Simulation summary

- Pu5Ir3 in I4/mcm: r²SCAN total magnetic moment per atom 0.00 μB/atom
- Cu3(PO4)F3 in R3: r²SCAN total magnetic moment per atom 0.00 μB/atom
- rhombohedral Gd$_3$InO$_6$ (gadolinium indium oxide) in #148: r²SCAN total magnetic moment per atom 0.00 μB/atom
- monoclinic intermetallic Ba$_4$RhSn in #15: r²SCAN total magnetic moment per atom 0.15 μB/atom
- MgMnV(PO4)2F2 in P-1: r²SCAN+U total magnetic moment per atom 0.00 μB/atom
- tetragonal intermetallic Sc$_5$Co$_2$AgIn$_2$ in #127: r²SCAN total magnetic moment per atom 0.00 μB/atom
- TiV2Pt9 in P4/mmm: r²SCAN total magnetic moment per atom 0.26 μB/atom
- trigonal Ca$_3$Mn$_2$Cu$_2$Sb$_4$ (calcium manganese copper antimonide) in #164: r²SCAN total magnetic moment per atom 0.00 μB/atom
- monoclinic Eu1 Ge2 Hf1 O7 in #5: r²SCAN total magnetic moment per atom 0.63 μB/atom
- Tl2VBr4Cl2 in C2/m: r²SCAN+U+rVV10 total magnetic moment per atom 0.00 μB/atom
- YHfFe4 in F-43m: r²SCAN total magnetic moment per atom 1.17 μB/atom
- rhombohedral K$_3$PbIrO$_6$ (potassium lead iridium oxide) in #167: r²SCAN total magnetic moment per atom 0.00 μB/atom
- monoclinic LaMnSi$_2$ (lanthanum manganese silicide) in #11: r²SCAN total magnetic moment per atom 0.00 μB/atom; vs expt.: LaMnSi2 (Cmcm): saturation moment per atom = 0.45 μB (powder, 4.2 K, magnetisation extrapolated to infinite field)
- tetragonal NiCoFeF$_6$ (nickel cobalt iron fluoride) in #102: r²SCAN+U total magnetic moment per atom 0.00 μB/atom
- tetragonal TlGaNpBr$_6$ (thallium gallium neptunium bromide) in #102: r²SCAN+U total magnetic moment per atom 0.00 μB/atom
- rhombohedral Cr1 Mn2 O24 P6 Ti3 in #146: r²SCAN+U total magnetic moment per atom 0.17 μB/atom
- HgCoV2O7 in C2: r²SCAN+U total magnetic moment per atom 0.00 μB/atom
- orthorhombic intermetallic ZrMn$_5$Ga$_7$ in #44: r²SCAN total magnetic moment per atom 0.00 μB/atom
- monoclinic Rb$_3$Ce$_2$ThSe$_6$ (rubidium cerium thorium selenide) in #12: r²SCAN+rVV10 total magnetic moment per atom 0.00 μB/atom
- CrAl5 in P6322: r²SCAN total magnetic moment per atom 0.00 μB/atom
- monoclinic TlSr$_2$RuO$_6$ (thallium strontium ruthenium oxide) in #12: r²SCAN total magnetic moment per atom 0.00 μB/atom
- monoclinic C$_9$H$_6$CoN$_8$O$_2$ in #5: r²SCAN+rVV10 total magnetic moment per atom 0.00 μB/atom
- monoclinic As1 C1 Mn1 Na2 O7 in #11: r²SCAN+U total magnetic moment per atom 0.33 μB/atom
- hexagonal Eu1 N7 Si4 Y1 in #186: r²SCAN total magnetic moment per atom 0.54 μB/atom